DFT results

tetragonal SrAg2Si2 (I4/mmm), ε_biax = +3% in the (001) plane / DFT-r2SCAN (remark: without LO-TO splitting) / highest Γ-point phonon frequency: 400 cm^-1
rhombohedral FeAlO3 (R32), pressure: 6 GPa / DFT-r2SCAN / atomic volume: 9.1 Å^3/atom; vs experiment: FeAlO3 (Pna21) at ambient pressure: volume 9.82 Å³/atom (30 K, diffraction)
orthorhombic GeSn2Mg3O6 (Pmm2), pressure: 6 GPa / PBE+D3(BJ) / cell length a: 3.213 Å / unit-cell parameter b: 11.04 Å / unit cell dimension c: 4.426 Å / calculated density: 5.065 g/cm³ / mean NN distance: 1.985 Å / mean distance d_avg of the 4 nearest atoms from the Mg site: 1.949 Å
cubic InCo (Pm-3m) / DFT-PBEsol / formation energy from the elements: 0.09 eV atom⁻¹
PtSeTe (P3m1), +2% uniaxial strain along [1-100] / PBE+D3(BJ) / atomic volume: 21.9 Å^3/atom
monoclinic In3GaP4 (Cm) / DFT-PBE (remark: doubtful: it includes the strain energy of another functional's geometry) / formation energy from the elements: -0.25 eV atom⁻¹
orthorhombic Pt3NiSi8 (Cmmm), pressure: 5 GPa / DFT-r2SCAN / density of states within about 0.4 eV of the Fermi energy: 0.250 states/eV per atom
trigonal Al2PAs (P3m1), under +3.6% shear between [1-100] and [0001] / WC (remark: doubtful) / electron effective mass: 0.32 mₑ